DFT results

crystal	symmetry	functional	volume [Å³ per atom]	experiment
zinc-blende GaN	F-43m	PBE+D3	12	GaN (P63mc): volume 11.52 Å³/atom (diffraction)
trigonal PtHf3S3Se5	P3m1	MACE-MPA-0+D3(BJ) (machine-learned potential)	22	-
trigonal potassium gold chloride K2AuCl3	P-3m1	PBE+D3	28	-
tetragonal lead aluminum titanium oxide PbAl2TiO6	P4/mmm	SevenNet-0+D3(BJ) (machine-learned potential)	10	-